DFT results

1. orthorhombic IrPd$_{2}$Ni$_{3}$Si$_{3}$ [Amm2, No. 38]: GGA-PBEsol near-Fermi-level density of states (DOS, window half-width ≈ 0.4 eV) 0.400 states/eV per atom, excess enthalpy over a mechanical mixture of P$\bar{6}$2m PdNiSi and P$\bar{6}$2m IrNiSi 0.546 meV atom⁻¹
2. tetragonal CoNiCu [I4mm, No. 107]: MACE-MPA-0 (machine-learned potential) atomic volume 11.3 Å³ per atom
3. rhombohedral AlBAsSb [R3m, No. 160], neutral $\mathrm{B_{Al}}$, calculated in a cell of 28 atoms: vdW-DF-C09 computed widest DOS gap near the Fermi level E$_{F}$ 0.935 eV, computed E$_{gap}$ (HOMO-LUMO) 0.935 eV
4. trigonal ordered Mo$_{0.5}$W$_{0.5}$N [P3m1, No. 156], $\mathrm{O_{N}}$ (site 2 of 4), 1/16 substitution: GGA-PBE near-Fermi-level density of states (DOS, window half-width ≈ 0.4 eV) 0.445 states/eV per atom
5. rhombohedral CaSiGe (11$\bar{2}$0) surface [R3m, No. 160], 7.8 Å thick film: r²SCAN work function Φ 3.17 eV
6. beta-Zn$_{2}$V$_{2}$O$_{7}$ (110) surface, 5.0 Å thick film: LDA+U electron affinity 5.16 eV
7. hexagonal Zn$_{2}$In$_{2}$S$_{5}$ [P6$_{3}$mc, No. 186], atomically thin sheet, 1 layer thick: LDA (remark: doubtful) work function Φ 3.98 eV
8. monoclinic CdAl$_{5}$ (001) surface [P2/m, No. 10], 14.4 Å thick film: GGA-PBE surface energy γ 0.78 J m-2
9. SiP [C2/m], sheet, 2 layers: rVV10 valence band maximum below the vacuum level 5.47 eV
10. TiNbSi2 [Immm], (010) surface, 6.8 Å film: GGA-PBE work function Φ 3.80 eV
11. trigonal Mg$_{4}$H$_{2}$O$_{5}$ [P$\bar{3}$m1, No. 164], atomically thin sheet, 2L: HSE06@PBE computed lowest direct bandgap 4.167 eV
12. CsCl-type RuZr (110) surface, 9.1 Å thick film: GGA-PBEsol work function Φ 4.34 eV
13. tetragonal TiTaO$_{4}$ [I$\bar{4}$m2, No. 119]: MACE-MPA-0 (machine-learned potential) atomic volume 12.5 Å³ per atom
14. rhombohedral ordered AlAs$_{0.5}$Sb$_{0.5}$ (11$\bar{2}$0) surface [R3m, No. 160], 6.3 Å thick film: GGA-PBE surface energy γ 0.60 J m-2
15. theta-Al$_{2}$O$_{3}$ (100) surface, 11.6 Å thick film: HSE06 electron affinity 2.24 eV [experiment: Al2O3 (phase not stated): electron affinity = 1.92 eV]
16. W2C [P-31m], neutral W interstitial, 27-atom cell: MS2 near-Fermi-level density of states (DOS, window half-width ≈ 0.4 eV) 0.454 states/eV per atom
17. tetragonal PbSbO$_{2}$Br (100) surface [I4mm, No. 107], 5.9 Å thick film: GGA-PBE ⟨d$_{NN}$⟩ 2.368 Å, distance between the top and bottom atomic planes of the slab 4.227 Å, shortest interatomic distance 2.004 Å
18. NiAs-type NiTe [P6$_{3}$/mmc, No. 194]: WC atomic volume 18.2 Å³ per atom [experiment: volume = 18.45 Å³/atom (diffraction)]
19. Nb3S2O2 [Pm]: GGA-PBEsol enthalpy of formation -1.67 eV/atom
20. ilmenite-type NiTiO$_{3}$ (0001) surface, 9.2 Å thick film: GGA-PBE electron affinity 4.83 eV
21. monoclinic ordered Ge$_{0.25}$Si$_{0.75}$O$_{2}$ [P2/m, No. 10], neutral $\mathrm{V_{Ge}}$, 48 atoms per supercell, pure elements as reference: GGA-PBE ΔE$_{f}$ 10.12 eV
22. cubic ordered Zn$_{0.25}$Cd$_{0.75}$S [P$\bar{4}$3m, No. 215], neutral $\mathrm{V_{Zn}}$, calculated in a cell of 32 atoms: revPBE+D3 (remark: doubtful: the moment doesn't fit the electron count, so bands are partly filled on this k-mesh) total spin moment m$_{s}$ of the cell 0.888 μB, maximum atom-resolved spin moment 0.076 μB
23. trigonal Be$_{2}$BiI (11$\bar{2}$0) surface [P3m1, No. 156], 10.3 Å thick film: PET-OMat-S (machine-learned potential) (remark: doubtful: the cells may differ in a second way, such as a distortion that only some of them made, so their differences needn't come from the stated change) surface energy γ 0.00 J m-2
24. Ge$_{2}$PBr, $\mathrm{Se_{Br}}$ in a sheet, 1/8 substitution: GGA-PBE (remark: doubtful) work function Φ 5.50 eV